DFT results

With DFT (PBEsol), we obtain for CoRu3Si8 in Pm-3m an atomic volume of 14.2 Å³ per atom.
Calculations on B2 IrLu with DFT-LDA yield an atomic volume of 17.7 Å³ per atom. Experiment gives it a volume of 18.50 Å³/atom (diffraction).